compound; symmetry; case; theory; remark; result; experimental value
Mo3Hg2I5Br3; P-1; -; r2SCAN+rVV10; -; "shear modulus 5 GPa; Young's modulus 14 GPa"; -
Cu2SiS3; Imm2; -; HSE06; -; "calculated least direct gap 1.23 eV; density 3.91 g/cm³; energy above competing phases 15 meV/atom"; "Cu2SiS3 (Cc): band gap 2.56 eV (powder); Cu2SiS3 (wurtzite, P63mc): density 3.81 g/cm³ (300 K, high-temperature allotrope)"
cesium palladium selenide CsPdSe; P21/c; -; HSE06; -; "calculated least direct gap 1.02 eV; calculated band gap with spin-orbit coupling 0.82 eV"; -
NaLu2CuSe4; P2/m; (001) surface; r2SCAN+rVV10; -; ionization energy 5.36 eV; -
Ta6Hf2B6C5; P-6m2; -; r2SCAN; -; "density 13.08 g/cm³; energy above competing phases 96 meV/atom; cohesive energy 7.87 eV/atom; states at Fermi level 0.20 per eV per atom"; -
Mn11ScGe11O33(BO3); P1; -; HSE06; -; "density 4.78 g/cm³; energy above competing phases 21 meV/atom"; -
thallium lanthanum uranium chloride Tl16La7UCl40; Cm; -; r2SCAN+rVV10; the magnetic order is undecided; "largest atomic moment 2.69 μB; magnetisation 0.02 T; lead of parallel spins over the best other order 0.0 meV per magnetic atom"; -
Mg17OsS18; P4/mmm; -; HSE06; -; calculated band gap with spin-orbit coupling 0.99 eV; -
B37N35; Cm; -; r2SCAN; -; net magnetic moment 0.00 μB/atom; -
CoNi6Ge; Fm-3m; interstitial H; r2SCAN; -; "binding energy of one added H atom -0.02 eV; volume that one added H atom takes up 2.2 Å³; change of the cell's net moment with one H atom added -0.52 μB; net moment lost on adding one H atom 0.52 μB"; -
intermetallic MnAg5In2 (010) surface; Pmm2; slab: large; RPBE; -; adsorption energy of CO by RPBE -0.71 eV; -
intermetallic HfTiCu; P63/mmc; -; r2SCAN; -; net magnetic moment 0.49 μB/atom; -